Calculated properties

With HISS, we obtain for Sn2GeC5 (#6) a calculated band gap of 0.0 eV.
Calculations on ordered Zr0.25Ti0.75 (#63) with PET-OMat-S (machine-learned potential) yield an E_f of 0.0 eV per atom.
With GAM, we obtain for In3Al2PSb4 (#160) (+3% (0001) biaxial strain) a ΔE vs. the undeformed cell of 14.72 meV/atom and an average in-plane stress (tensile positive) of 2.317 GPa.
With GGA-PBEsol, we obtain for SrPb2Bi (#123) (+1.6% (110) biaxial strain) a frequency of the lowest Γ-point optical mode (negative values denote imaginary frequencies) of 28.62 cm^-1.
Calculations on CaCrMnP2 (I-4m2) (-3% biaxial strain in the (100) plane) with SCAN+rVV10 yield an electronic density of states near the Fermi level (within about 0.2 eV) of 0.407 states/eV per atom, a spin polarization P close to the Fermi level of -9.29 % and a largest local magnetic moment (spin contribution) of 1.951 μB.
Calculations on La2CuAgPt4Zn4 (#10) with vdW-DF3-opt1 yield an electronic density of states near the Fermi level (within about 0.4 eV) of 0.435 states/eV per atom and a mixing energy relative to LaAgPt2Zn2 and LaCuPt2Zn2 in the Cccm structure of 0.339 meV/atom.
Calculations on CaZn2P2 (#164) (-1.5% (0001) biaxial strain) with GGA-PBEsol yield a frequency of the lowest Γ-point optical mode (negative values denote imaginary frequencies) of 90.39 cm^-1, a Tr(κL)/3 at room temperature of 7.414 W/(m·K), a phonon thermal conductivity perpendicular to the c-axis at room temperature of 8.515 W/(m·K) and an average lattice thermal conductivity of the isotopically pure crystal at room temperature of 7.656 W/(m·K). Measurements on unstrained CaZn2P2 (P-3m1) find a thermal conductivity of 3.3 W/(m K) (295 K, experimental lattice thermal conductivity).
With TM, we obtain for LaHg3Si (#42) an electronic density of states near the Fermi level (within about 0.4 eV) of 0.333 states/eV per atom.
Calculations on HfZrS4 (C2/c) with rVV10 yield a calculated band gap of 0.9 eV.
With rVV10, we obtain for AlGaTe3 (#36) an electron effective mass of 0.24 mₑ.
Calculations on CdZn4SSe4 (#119) with r²SCAN (remark: without LO-TO splitting) yield a maximum zone-center phonon frequency (no LO-TO splitting) of 295 cm^-1.
Calculations on Cd4ZnSeTe4 (#119) with Stillinger-Weber (force field) (remark: without LO-TO splitting) yield a maximum zone-center phonon frequency (no LO-TO splitting) of 260 cm^-1.
Calculations on BaSr3CaO5 (Cm) with GGA-PBEsol yield a G_Hill of 54.13 GPa, an E_Hill of 135.4 GPa, a max. Γ phonon freq. (computed cell) of 425.5 cm^-1, a mixing energy relative to BaSr4O5 and BaCa4O5 in the C2/m structure of 10.69 meV/atom, a ν_VRH of 0.251 and a longitudinal sound speed in the polycrystalline material of 5.644 km/s.
Calculations on zinc-blende MgSe (#216) with GGA-PBEsol yield a total energy per atom referenced to the wurtzite (B4) structure of 5.75 meV/atom.
With PET-OMAD-S+D3(BJ) (machine-learned potential), we obtain for ICl3 (P-1) a frequency of the lowest Γ-point optical mode (negative values denote imaginary frequencies) of 52.91 cm^-1.
Calculations on rock-salt PbTe with SG4 (remark: doubtful) yield a static relative permittivity of 142. Experiment gives it a static permittivity of 400.